Calculated properties

Task: estimate the HSEsol result for rhombohedral MgZnO2 (R-3m).
Answer: mean atomic volume 9.3 Å^3/atom

Task: estimate the r²SCAN result for trigonal Na2LiSi2B6 (P-3m1).
Answer: density 2.01 g/cc, energy relative to competing phases 38 meV/atom and energy of cohesion 4.71 eV/atom

Q: What does r²SCAN give for orthorhombic Ti2MoN4 (Cmmm)?
A: The net magnetic moment μ is 0.00 μB/atom.

Q: What does r²SCAN give for orthorhombic Hf5Ti2N8 (Cmcm)?
A: The density is 10.85 g/cc, the energy relative to competing phases is 7 meV/atom, the energy of cohesion is 7.20 eV/atom and the D(E_F) is 0.23 per eV per atom.

Q: What does r²SCAN give for the (211) surface of Ga4GeAs3 (P-43m)?
A: The γ_surf is 0.77 J/m².

Task: estimate the r²SCAN result for Y6Pd16Ga7 (Fm-3m).
Answer: formation energy -0.88 eV/atom

Q: What does r²SCAN give for rhombohedral Ag24BeSi7O32 (R3)?
A: The formation energy is -1.14 eV/atom.

Task: estimate the r²SCAN result for rhombohedral Zr4SnB2N2 (R3m).
Answer: net magnetic moment μ 0.00 μB/atom

Q: What does r²SCAN give for hexagonal ErNiAl (P-62m) (remark: 4f moments left out)?
A: The net magnetic moment μ is 0.00 μB/atom.
In the lab, it shows a saturation moment per atom of 2.47 μB (Fe2P type, extrapolated from fields up to 20 kOe).

Task: estimate the r²SCAN result for monoclinic MgRu8Zn (P2/m).
Answer: bulk modulus 221 GPa

Q: What does r²SCAN give for tetragonal Hf4Au2Zn (I4/mmm)?
A: The net magnetic moment μ is 0.00 μB/atom.

Task: estimate the r²SCAN result for monoclinic Al12Hf35N25 (C2/m).
Answer: bulk modulus 201 GPa

Task: estimate the PET-MAD, by classical dynamics result for monoclinic PbZrO4 (P2/c) (temperature: 1600).
Answer: average linear CTE (300–1600 K, MD with a universal MLIP) 5.0 ppm/°C

Task: estimate the r2SCAN+rVV10 result for monoclinic HfI4 (C2/c).
Answer: formation energy -1.02 eV/atom
Experimentally, it has a formation enthalpy of -1.023 eV/atom (298.15 K).

Task: estimate the r2SCAN, against HSE06's band edges result for the P_S defect in monoclinic MgCdBe2S4 (Pc).
Answer: trap depth of the deepest defect level, relative to the nearest band edge 1.58 eV, acceptor ionization energy 1.58 eV, classical capture barrier 3.47 eV and acceptor-related emission peak energy 2.16 eV

Q: What does r²SCAN give for tetragonal Sc3Hf6Co8 (I4/mmm)?
A: The shear modulus μ is 77 GPa and the Young's modulus E is 190 GPa.

Q: What does an estimate of Ce³⁺'s light (r2SCAN+U ΔSCF and a learned potential's force constants, scaled to measurement) give for CsSrI3 (Cmcm)?
A: The est. Ce(III) 5d-to-4f transition energy in emission is 3.08 eV.

Task: estimate the r²SCAN result for Hf3ZrN4 (Pm-3m).
Answer: mean specific surface energy of the Wulff polyhedron 1.73 J/m², area fraction of the dominant facet family in the Wulff shape 88 %, flatness of the minimum-surface-energy crystal shape 1, elongation of the equilibrium morphology 1 and formation energy ΔE_f for a 5 nm crystallite -1.713 eV/atom

Q: What does r²SCAN give for an orthorhombic NaYSiO4(001) slab (Pnma)?
A: The ionization energy is 5.72 eV.

Q: What does r²SCAN give for tetragonal TlAgMgCdSe4 (P-42c)?
A: The computed electronic band gap is 0.36 eV.

Q: What does r²SCAN give for cubic SiO2 (Pm-3m)?
A: The mean atomic volume is 23.5 Å^3/atom.
In experiments on SiO2 (P3121), the volume is 12.58 Å³/atom (diffraction).

Task: estimate the band alignment (HSE06, as a correction to r2SCAN) result for a trigonal KY2AgO4(0001) slab (P-3m1) (against: InP) (remark: about 3.5 eV more on a face of like energy).
Answer: hole barrier height Φ_h from InP (HSE06) -3.97 eV and minimum band offset relative to InP (HSE06) -3.97 eV

Q: What does r2SCAN+U give for triclinic Cs16Li16Co7O28(BO3)F (P1) (remark: the magnetic order is undecided)?
A: The maximum atomic magnetic moment μ_max is 2.95 Bohr magnetons, the μ_0M_s is 0.05 T and the magnetic energy difference ΔE = E_other − E_FM (lowest-energy other order) is -5 meV per magnetic atom.

Q: What does r²SCAN give for tetragonal Pd4Ag5 (I4/mmm)?
A: The computed electronic band gap is 0.00 eV.